DFT results

When ruthenium germanide (RuGe) (space group Pm-3m) is calculated with r2SCAN meta-GGA, the K_0 is 231 GPa.
We ran PET-OMAD-S (machine-learned potential) on CuPt-ordered Ga0.5Al0.5As and found that its mean atomic volume is 22.8 Å³ per atom.
We ran DFT (PBEsol) on ordered K0.5Na0.5CuSe (space group P-3m1) and found that its K_0 is 42 GPa.
We ran PET-OMat-S (machine-learned potential) on α′-Ga2S3 (space group Cc) (-1.5% [010] uniaxial strain, lateral dimensions fixed) (remark: without LO-TO splitting) and found that its highest optical phonon frequency at Γ is 388 cm-1. Measurements on unstrained Ga2S3 (Cc) find a highest zone-centre phonon of 411 cm⁻¹ (powder, infrared spectroscopy).
We ran PET-OMat-S+D3(BJ) (machine-learned potential) on ordered Ga0.25Al0.75As (space group P-43m) (+3% equibiaxial strain in (001)) and found that its Tr(κ_L)/3 at 300 K is 36.99 W/mK, its in-plane (⊥ c) lattice thermal conductivity at 300 K is 37.58 W/mK, its κ_ph ∥ c at 300 K is 35.81 W/mK and its Tr(κ_L)/3 at 300 K with zero isotopic mass variance is 37.41 W/mK.
When ordered PbSe0.5Te0.5 (space group P4/nmm) (+2.4% equibiaxial strain in (001)) is calculated with DFT (PBEsol), the calculated band gap is 0.41 eV. Experiment gives unstrained PbSe0.5Te0.5 (alloy, Fm-3m) a band gap of 0.3 eV (300 K, optical gap).
We ran mTASK on Li3Sc3Ag3Al2Ga (space group Imm2) (-0.5% biaxial strain in the (001) plane) and found that its calculated minimum direct band gap is 0.439 eV.
When wurtzite CdTe (space group P63mc) (-0.5% uniaxial strain along [0001]) is calculated with DFT-LDA, the mean atomic volume is 32.9 Å³ per atom. In experiments on unstrained CdTe (F-43m), the volume is 34.01 Å³/atom (diffraction).
When Mg4SrSO4 (space group C2/m) is calculated with r2SCAN meta-GGA, the Γ-point frequency of the computational cell's topmost phonon branch is 524.0 cm-1.
We ran HSE06 hybrid DFT on Ga4NAs3 (space group Cm) and found that its mean atomic volume is 19.6 Å³ per atom.
We ran r2SCAN meta-GGA on ZnMg5S2Se2Te2 (space group P1) and found that its ε_s is 7.5.
We ran HSE06 hybrid DFT on lithium strontium iodide (Li2SrI4) (space group C2/m) (constrained to the Li2CaI4 lattice) and found that its calculated minimum direct band gap is 5.153 eV.
We ran r2SCAN meta-GGA on CrSi2-type TaGe2 (15 GPa) and found that its DOS within ~0.2 eV of E_F is 0.337 states/eV per atom.
When Li5PS (space group P4/mmm) is calculated with BEEF-vdW, the ΔE_f is -0.98 eV atom⁻¹.
When Mg2SnS3O (space group Cm) (+1.8% shear strain between [001] and [010]) is calculated with DD-r2SCANH, the calculated band gap is 1.98 eV.
We ran HSE06 hybrid DFT on yttrium indium aluminum nitride (YInAl2N4) (space group I-4) (+4.5% equibiaxial strain in (001)) and found that its calculated minimum direct band gap is 2.966 eV, its strain energy per atom is 15.92 meV/atom and its mean in-plane normal stress in the tension-positive convention is 3.727 GPa.